Simulation summary

According to hybrid DFT (HSE06), Ca$_3$MgO$_4$ (Pmmm, no. 47) has a cell volume per atom of 12.8 A^3/atom.

At the DFT (r2SCAN) level, ordered Sn$_{0.5}$Si$_{0.5}$C$_2$ (P1, no. 1) (remark: doubtful: the cells may differ in a second way, such as a distortion that only some of them made, so their differences needn't come from the stated change) shows a cell volume per atom of 11.3 A^3/atom.

According to SCAN+rVV10, Hf$_2$Co (I4/mcm, no. 140) has a cell volume per atom of 17.1 A^3/atom.

At the PET-OMat-S (machine-learned potential) level, RbCuSe (P63/mmc) shows a cell volume per atom of 26.7 A^3/atom.

According to rVV10, GeSSe (P2$_1$/m, no. 11) has a cell volume per atom of 22.1 A^3/atom.

According to PET-OMat-S (machine-learned potential), Na2BeGeSe3S (P1) (+1.5% biaxial strain in the (001) plane) has a cell volume per atom of 24.6 A^3/atom.

According to vdW-DF3-opt2, Cs$_2$NaIrCl$_6$ (Fm$\bar{3}$m, no. 225) has a cell volume per atom of 26.7 A^3/atom.

According to revTPSS, ordered Mg$_{0.5}$Cd$_{0.5}$S$_{0.5}$Te$_{0.5}$ (P3m1, no. 156) has a cell volume per atom of 29.4 A^3/atom.

According to DFT (r2SCAN), rock-salt MgSe (-1% uniaxial strain along [111]) has a cell volume per atom of 20.3 A^3/atom.

According to DFT (PBEsol), Ag$_2$CaPbBr$_6$ (R3, no. 146) has a cell volume per atom of 29.5 A^3/atom.

At the DFT (r2SCAN) level, BaTiTa$_2$O$_8$ (C2/m, no. 12) shows a cell volume per atom of 16.7 A^3/atom.

According to hybrid DFT (HSE06), Co2Si (Fm-3m) has a cell volume per atom of 11.8 A^3/atom. In experiments on Co2Si (Pnma), the volume is 10.89 Å³/atom (diffraction).

According to SCAN0, GaAlPAs (R3m) (-2% uniaxial strain along [0001]) has a cell volume per atom of 20.9 A^3/atom.

At the r2SCAN+D3(BJ) level, InAlS2 (Ima2) shows a cell volume per atom of 23.4 A^3/atom.

At the PET-OMat-S+D3(BJ) (machine-learned potential) level, Rb2PdH6 (Fm-3m) shows a cell volume per atom of 16.5 A^3/atom.

At the DFT (PBEsol) level, Al$_2$CTe (P$\bar{4}$m2, no. 115) shows a cell volume per atom of 18.6 A^3/atom.

According to DFT (r2SCAN), FrTl2NbS4 (I-42m) (+0.8% uniaxial strain along [110]) has a cell volume per atom of 32.6 A^3/atom.

According to DFT (r2SCAN), Y$_3$Lu$_5$O$_4$ (C2, no. 5) has a cell volume per atom of 18.9 A^3/atom.

At the DFT (r2SCAN) level, TlGaF$_6$ (R$\bar{3}$, no. 148) shows a cell volume per atom of 13.3 A^3/atom.

At the SOGGA level, Ti$_2$Cr (Cmcm, no. 63) (-0.5% biaxial strain in the (001) plane) shows a cell volume per atom of 14.4 A^3/atom.

According to BEEF-vdW, BaPd2Au (R-3m) has a cell volume per atom of 25.8 A^3/atom.

At the AM05 level, CsHSe (P2$_1$/m, no. 11) shows a cell volume per atom of 34.9 A^3/atom.

At the SevenNet-l3i5 (machine-learned potential) level, Mg$_2$HgZn$_3$Se$_6$ (P3m1, no. 156) shows a cell volume per atom of 25.9 A^3/atom.

According to DFT (r2SCAN), NbMo$_3$CN (Imm2, no. 44) has a cell volume per atom of 12.4 A^3/atom.